indium(II) selenide [R3m, No. 160], two-dimensional crystal, 2 ML by PBE+D3(BJ) => calculated smallest direct gap 1.149 eV; vs observed: bulk InSe (rhombohedral, R3m): smallest direct gap 1.35 eV
SiC7 [P-43m, No. 215] by WC => shear sound speed (polycrystalline) 10.03 km s⁻¹, Debye temperature (elastic) 1714 K
manganese monophosphide(100) slab [Pnma, No. 62], thickness t = 10.3 Å by GGA-PBEsol => net magnetic moment μ 0.8 μ_B/atom
Zn2TeSe [P-4m2, No. 115], substitutional Cl on the Se site, 1 out of 8 by DFT-LDA (remark: doubtful: it includes the strain energy of another functional's geometry) => substitution energy 0.9 eV
CsCl-type ruthenium monoaluminide, neutral missing Ru atom, supercell size: 32 atoms, chemical potential limit: Ru-rich by SevenNet-l3i5 (machine-learned potential) => energy of formation 1.0 eV
AlSnN2Br [I-4m2], (100) surface, 5.5 Å film by GGA-PBEsol => surface formation energy 1.0 J m-2
magnesium metasilicate(001) slab [C2/m, No. 12], thickness t = 22.1 Å by GGA-PBEsol => average nearest-neighbor distance 1.701 Å, vertical distance between the film's topmost and bottommost nuclei 20.97 Å, min. internuclear distance 1.589 Å
antimony tritelluride [R-3m, No. 166], two-dimensional crystal, 3 ML by r2SCAN+rVV10 => calculated smallest direct gap 0.288 eV
NbMo3S8 (niobium molybdenum sulfide) [P-6m2, No. 187], neutral interstitial H, simulation box of 36 atoms by GFN1-xTB (tight binding) (remark: doubtful: it relaxed to a cell whose proportions differ from the given one's by over 8%) => electronic density of states near the Fermi level (within about 0.4 eV) 0.386 states/eV per atom
2-manganese tetraphosphide(010) slab, thickness t = 5.4 Å by MACE-MPA-0 (machine-learned potential) => surface formation energy 0.8 J m-2
VSnS3Se [P2_1/m, No. 11], two-dimensional crystal, 2 ML by PBE+D3(BJ) => average nearest-neighbor distance 2.420 Å, geometric thickness (center to center of the outermost atoms) 8.757 Å, average interlayer spacing 5.556 Å
CdZnSe2 (cadmium zinc selenide) [R3m, No. 160] by DFT-LDA => cell length a 4.093 Å, c lattice constant 20.11 Å, density ρ 5.732 g/cm³, average nearest-neighbor distance 2.459 Å, average distance d_avg from Se to the 4 nearest atoms 2.512 Å
Al6P2AsSb3 [Pmm2], neutral Al-on-P antisite (site 2 of 2), 24-atom cell by r²SCAN => avg. 1NN radial relaxation around the defect (+ outward, − inward) 0.139 Å, maximum host-atom displacement 0.166 Å
ZrNbC2 [R-3m], neutral Nb vacancy, 28-atom cell by r²SCAN => avg. 1NN radial relaxation around the defect (+ outward, − inward) 0.115 Å, maximum host-atom displacement 0.127 Å
SiO2, (001) film, about 9 Å thick, with S for the outermost O by HSEsol => ionisation energy 7.9 eV
YSc2N3 [I4/mmm], (110) surface, 9.3 Å film by AM05 => calculated band gap Eg 0.0 eV
Ta-Ru-Ni-Al compound TaRuNiAl [P4mm, No. 99], (110) facet, thickness t = 6.3 Å by PET-OMat-S (machine-learned potential) => surface formation energy 1.9 J m-2
PbCdSeTe [R3m], (11-20) surface, 6.5 Å film by GGA-PBE => average nearest-neighbor distance 2.780 Å, vertical distance between the film's topmost and bottommost nuclei 5.304 Å, min. internuclear distance 2.645 Å
SnGeTe2 [Pm, No. 6], neutral Te self-interstitial, pure-element reservoirs, 24-atom supercell by PET-OMat-S (machine-learned potential) => energy of formation 1.9 eV
WMoSSe3 [P3m1, No. 156], neutral Mo on the W site, pure-element reservoirs, 24-atom supercell by vdW-DF (remark: doubtful: it includes the strain energy of another functional's geometry) => energy of formation -0.5 eV
Ti8Al4CN3 [P-3m1, No. 164], substitutional Ga on the Al site (site 1 of 2), 8.33% Ga substitution by GGA-PBEsol => electronic density of states near the Fermi level (within about 0.4 eV) 0.436 states/eV per atom
HfSnO4 (hafnium tin oxide) [Cmmm, No. 65], (010) facet, thickness t = 10.4 Å by GGA-PBE => electron affinity χ 5.7 eV
Mo3ReS5Te2Se [Pm] by rev-vdW-DF2 => average distance d_avg from Se to the 3 nearest atoms 2.531 Å, average distance d_avg from Te to the 3 nearest atoms 2.740 Å
molybdenum tetraboride [Immm, No. 71] by MACE-MPA-0 (machine-learned potential) => V/N 9 Å³ per atom
LuNiP (lutetium nickel phosphide) [F-43m, No. 216], (110) facet, thickness t = 6.1 Å by GGA-PBE => surface formation energy 1.5 J m-2
Nb2AsP [Imm2], (010) surface, 3.4 Å film by GGA-PBE => average nearest-neighbor distance 2.450 Å, vertical distance between the film's topmost and bottommost nuclei 4.822 Å, min. internuclear distance 2.411 Å
Sn2GeSi5 [Pm], neutral Si interstitial, 32-atom cell, from the pure elements by PET-OMAD-S (machine-learned potential) => energy of formation 2.4 eV
MgZn3S3Se [R3m, No. 160], neutral missing Zn atom (next to 4 S), simulation box of 32 atoms by GGA-PBEsol (remark: doubtful) => net magnetic moment of the simulation cell (spin only) 0.151 Bohr magnetons, highest spin magnetic moment among all atomic sites 0.035 Bohr magnetons
SnGeSeTe [R3m] by optB88-vdW (remark: doubtful) => mh* (harmonic average over directions) 0.157 m_0
In3GaN4 [Cm], Cd substituting for Ga, under +1.2% of biaxial strain in the (001) plane ({10-11} on the underlying hexagonal axes), 1 in 4 by DFT-LDA (remark: doubtful: it includes the strain energy of another functional's geometry) => substitution energy 2.7 eV
cubic boron monoarsenide(110) slab [F-43m, No. 216], thickness t = 8.5 Å by r²SCAN => calculated smallest direct gap 1.591 eV; vs observed: bulk BAs (zinc blende, F-43m): smallest direct gap 4.12 eV (300 K, spectroscopic ellipsometry)
Cu3AgSO [R3m, No. 160] by GGA-PBE => V/N 17 Å³ per atom